Computed values

| formula | symmetry | case | method | remark | result | experimental value |
|---|---|---|---|---|---|---|
| Y2CoRh2Ge | C2/m | - | WC | doubtful: it includes the strain energy of another functional's geometry | enthalpy of mixing ΔH_mix from the R-3m end members Y2Rh3Ge and Y2Co3Ge -0.875 meV per atom | - |
| CsNO3 | Pmmn, #59 | under biaxial strain of +2% in the (100) plane | HSE06 | - | calculated Eg 5.2 eV | - |
| Au2ZnSnSe3S | Cm | - | r2SCAN | - | lowest optical-branch frequency at the BZ center (negative for an imaginary mode) -44.08 cm^-1 | - |
| RhMg2 | I4/mcm, #140 | - | HSE06 | - | DOS within ~0.2 eV of EF 0.272 states/eV per atom | - |
| TaRu5Si4 | P4/mmm | at 2 GPa | r2SCAN | - | relative volume variation -0.698 % | - |
| Cd2OTe | I-42d, #122 | - | TM | - | ΔHf -0.6 eV/atom | - |
| ZrHfGe2 | R-3m, #166 | - | PBEsol | - | ΔHf -0.7 eV/atom | - |
| K2SO4 | I4/mmm | - | MACE-MPA-0 (machine-learned potential) | doubtful: it relaxed to a cell whose proportions differ from the given one's by over 8% | V/N 15 A^3/atom | K2SO4 (Pnma): volume 15.22 Å³/atom (100 K, diffraction) |
| chalcopyrite CuGaSe2 | I-42d | at 0.5 GPa | r2SCAN | - | V/N 22 A^3/atom | CuGaSe2 (I-42d) at ambient pressure: volume 21.76 Å³/atom (293 K, diffraction) |
| MoTe2 | P-6m2, #187 | +3% biaxial (0001) strain at constant perpendicular cell length | r2SCAN+rVV10 | - | nearest-neighbor distance averaged over all atoms 2.746 Å; minimum first-shell distance around Mo 2.746 Å; maximum first-shell bond length around molybdenum 2.746 Å | - |
| In2Sc3BiN6 | P3m1, #156 | - | HSE06 | - | electron effective mass 0.51 m0 | - |
| D0a Cu3Ti | - | -2% strain applied along the [010] axis | PET-OMAD-S (machine-learned potential) | without LO-TO splitting | maximum zone-center phonon frequency (no LO-TO splitting) 268 cm^-1 | - |
| Ga2NAs | R3m, #160 | - | PET-OMAD-S (machine-learned potential) | - | V/N 17 A^3/atom | - |
| PtHf2S4Se2 | P3m1, #156 | - | rVV10 | - | harmonic mean of the directional hole effective masses 1.491 m0 | - |
| Ga2PtRh3 | P2/m, #10 | - | AM05 | - | DOS within ~0.2 eV of EF 0.714 states/eV per atom | - |
| Bi4O7 | P-1 | -1% biaxial strain in the (001) plane | r2SCAN | - | V/N 15 A^3/atom | unstrained Bi4O7 (P-1): volume 15.47 Å³/atom (diffraction) |
| LiSiNO | Pmmn, #59 | - | PBEsol | - | Debye temperature derived from elastic moduli 1080 K | - |
| Rb2CsSbF6 | R3, #146 | - | HSE06 | - | cell length a 6.957 Å; c 16.11 Å; D_calc 3.980 g/cc; nearest-neighbor distance averaged over all atoms 2.362 Å | - |
| AlB3N4 | Pm, #6 | -1% strain applied along the [001] axis | r2SCAN+rVV10 | - | cell length a 4.459 Å; lattice parameter b 2.625 Å; c 5.156 Å; D_calc 3.203 g/cc; nearest-neighbor distance averaged over all atoms 1.538 Å; minimum first-shell distance around N 1.470 Å | - |
| Ru4C2SSe | P-6m2, #187 | - | HSE06 | - | calculated Eg 0.0 eV | - |
| V5Mo | P-3m1 | +2.4% biaxial strain in the (0001) plane, other dimensions held | PBEsol | - | lowest optical-branch frequency at the BZ center (negative for an imaginary mode) 169.8 cm^-1 | - |
| BiGaPt2Zr2 | I-42d, #122 | - | PBEsol | - | ΔHf -0.9 eV/atom | - |
| In3Te2 | C2/m | - | PBEsol | - | V/N 30 A^3/atom | - |
| ZnTi2Ge | P4/mmm, #123 | - | PBEsol | - | DOS within ~0.2 eV of EF 0.695 states/eV per atom; average electron speed at the Fermi level 3.757 10⁵ m/s; Voigt–Reuss–Hill shear modulus 72.55 GPa; E_VRH 184.2 GPa; elastic stiffness coefficient c11 194.7 GPa; elastic stiffness coefficient c12 92.62 GPa | - |